First-principles data

| compound | symmetry | system | lab value | theory | remark | result |
|---|---|---|---|---|---|---|
| monoclinic ordered Sn$_{1.5}$Ge$_{0.5}$SiN$_4$ | #6 | (001) in-plane biaxial strain of -1.2% | - | PBEsol | - | length of lattice vector a 7.887 Å; b 3.154 Å; unit-cell edge length c 8.106 Å; theoretical density 5.441 g/cc; nearest-neighbor distance averaged over all atoms 1.858 Å; shortest Sn–neighbor distance in the first coordination shell 1.973 Å |
| monoclinic O8 Ti1 V2 W1 | #6 | - | - | LDA+U | - | total magnetic moment per atom 0.28 μ_B/atom |
| tetragonal Bi1 Cu1 O1 Te1 | #129 | (001) in-plane biaxial strain of -0.5% | - | r2SCAN | doubtful: the gap is so narrow that the bands may be crossed or inverted | theoretical minimum vertical band gap 0.435 eV |
| trigonal Al1 Ga2 Sb3 | #156 | - | - | r2SCAN | - | Debye temperature (elastic) 276.0 K |
| Ga2CS | P3m1 | - | - | PET-OMAD-S (machine-learned potential) | - | isotropic shear modulus μ (Hill approximation) 55.62 GPa; Hill-averaged Young's modulus 138.2 GPa; elastic constant C$_{11}$ 210.7 GPa; elastic constant C$_{12}$ 62.44 GPa; elastic constant C$_{13}$ 30.18 GPa; elastic constant C$_{33}$ 155.7 GPa |
| rhombohedral potassium hexafluoroarsenate(V) | #148 | -3% [11-20] uniaxial strain | unstrained KAsF6 (R-3): a = 7.348, c = 7.274 Å (291 K, diffraction) | PBE | - | unit-cell edge length c 7.430 Å; theoretical density 3.077 g/cc; nearest-neighbor distance averaged over all atoms 1.912 Å; shortest F–neighbor distance in the first coordination shell 1.774 Å; maximum first-shell bond length around fluorine 1.776 Å; average strain perpendicular to the loading direction 1.459 % |
| trigonal ordered Si$_{0.5}$Ge$_{0.25}$Sn$_{0.25}$ | #156 | - | - | PBE | - | length of lattice vector a 4.117 Å; unit-cell edge length c 6.800 Å; theoretical density 4.118 g/cc; nearest-neighbor distance averaged over all atoms 2.488 Å; shortest Sn–neighbor distance in the first coordination shell 2.565 Å; maximum first-shell bond length around tin 2.628 Å |
| hexagonal Co1 Ta1 | #187 | - | - | LDA | - | DOS within ~0.2 eV of E$_F$ 1.546 states/eV per atom; Fermi-surface average of v$_F$ 2.822 10⁵ m/s; degree of spin polarisation around E$_F$ -9.66 %; largest on-site spin moment 0.456 μ_B |
| NaCl-type silver(I) chloride | - | starting from the P21/m structure | static permittivity = 12.3 (at 2 MHz) | PBEsol | - | static dielectric constant 12.2 |
| LaAs | P63/mmc | started as NiAs type | - | PBE | - | isotropic shear modulus μ (Hill approximation) 32.72 GPa; Hill-averaged Young's modulus 83.33 GPa; total energy with respect to the NaCl-type structure 201.8 meV atom⁻¹ |
| rhombohedral Ga5 In2 P7 | #160 | (0001) in-plane biaxial strain of -1.5% | - | PBE | - | out-of-plane strain normal to (0001) 0.690 % |
| krutaite (copper diselenide) | - | - | CuSe2 (phase not stated): formation enthalpy = -10.3 kcal/mol (298 K) | PBE | doubtful: it includes the strain energy of another functional's geometry | E$_{form}$ -0.07 eV/atom |
| β-LiPb | #221 | - | - | WC | - | DOS within ~0.2 eV of E$_F$ 0.357 states/eV per atom; Fermi-surface average of v$_F$ 13.57 10⁵ m/s |
| tetragonal Al2 Ta1 Ti1 | #139 | - | - | PET-OMat-S (machine-learned potential) | - | bulk modulus 137 GPa |
| rhombohedral Ge2 Si1 Zr1 | #160 | - | - | PET-OMat-S (machine-learned potential) | - | atomic volume 24.9 Å^3/atom |
| rutile WO2 | P42/mnm | - | - | LAK | doubtful | DOS within ~0.2 eV of E$_F$ 0.221 states/eV per atom |
| monoclinic ordered In$_{0.625}$Al$_{0.375}$P$_{0.875}$As$_{0.125}$ | #8 | (001) in-plane biaxial strain of +1.5% | - | PBEsol | - | length of lattice vector a 8.241 Å; b 8.254 Å; unit-cell edge length c 12.02 Å; theoretical density 4.093 g/cc; nearest-neighbor distance averaged over all atoms 2.464 Å; shortest In–neighbor distance in the first coordination shell 2.539 Å |
| monoclinic Bi4 O3 S3 | #10 | - | - | SevenNet-l3i5 (machine-learned potential) | - | lowest optical phonon frequency at Γ (imaginary shown as negative) -190.6 cm^-1 |
| GaAlO3 | R3c | -1% uniaxial strain along [1-100] | - | PBEsol | - | atomic volume 9.1 Å^3/atom |
| TiPtSi | F-43m | -1.6% biaxial strain in the (001) plane | - | r2SCAN | - | theoretical E$_{gap}$ 1.01 eV |
| ilmenite CdSnO3 | R-3 | +1.5% biaxial strain in the (11-20) plane | - | PET-MAD-S 1.6 (machine-learned potential) | - | E$_{strained}$ − E$_{unstrained}$ 3.836 meV atom⁻¹; avg. in-plane stress (+ = tension) 3.104 GPa |
| A-lanthanum(III) oxide | - | (0001) in-plane biaxial strain of +1.6% | La2O3 (C-form, Ia-3): optical gap = 5.6 eV (film, onset of strong absorption, UV absorption edge) | HSE06@PBE | - | theoretical minimum vertical band gap 5.881 eV |
| B20 MnSi | P213 | +3% uniaxial strain along [110] | unstrained MnSi (cubic B20, P213): ordered moment = 0.4 μB (for Mn, helimagnetic ordered state) | LAK | - | DOS within ~0.2 eV of E$_F$ 0.288 states/eV per atom; degree of spin polarisation around E$_F$ -37.73 %; largest on-site spin moment 2.434 μ_B |
| orthorhombic Hg1 Mg1 Te3 Zn1 | #44 | - | - | PBEsol | - | length of lattice vector a 4.466 Å; b 4.484 Å; unit-cell edge length c 19.10 Å; theoretical density 5.843 g/cc; nearest-neighbor distance averaged over all atoms 2.719 Å |
| trigonal ordered Al$_{0.5}$In$_{0.5}$As | #164 | - | - | r2SCAN | - | DOS within ~0.2 eV of E$_F$ 0.443 states/eV per atom |
| Sc3InGaN5 | R3m | - | - | LDA | - | length of lattice vector a 3.148 Å; unit-cell edge length c 37.70 Å; theoretical density 5.996 g/cc; nearest-neighbor distance averaged over all atoms 2.195 Å |
| orthorhombic Cr2 O5 Sn1 | #36 | - | - | PBE+U | - | length of lattice vector a 14.45 Å; b 5.726 Å; unit-cell edge length c 5.224 Å |
| CoNiCu2 | P3m1 | -1.6% biaxial strain in the (0001) plane | - | PBE | - | total magnetic moment per atom 0.45 μ_B/atom |
| cubic Ag3 B1 Y1 | #221 | - | - | PBEsol | - | DOS within ~0.2 eV of E$_F$ 0.397 states/eV per atom; isotropic shear modulus μ (Hill approximation) 33.78 GPa; Hill-averaged Young's modulus 92.21 GPa; elastic constant C$_{11}$ 220.9 GPa; elastic constant C$_{12}$ 60.18 GPa; elastic constant C$_{44}$ 17.20 GPa |
| anatase TiO2 | I41/amd | +1% biaxial strain in the (001) plane | - | PBEsol | - | E$_{strained}$ − E$_{unstrained}$ 1.976 meV atom⁻¹; avg. in-plane stress (+ = tension) 2.870 GPa |
| monoclinic Hf1 O6 Ru1 Sr2 | #12 | (100) in-plane biaxial strain of -1% | - | MACE-MPA-0 (machine-learned potential) | - | atomic volume 13.1 Å^3/atom |
| trigonal ordered Mg$_{0.5}$Cd$_{0.5}$Se$_{0.75}$Te$_{0.25}$ | #156 | - | - | LDA | - | E$_{form}$ -0.80 eV/atom |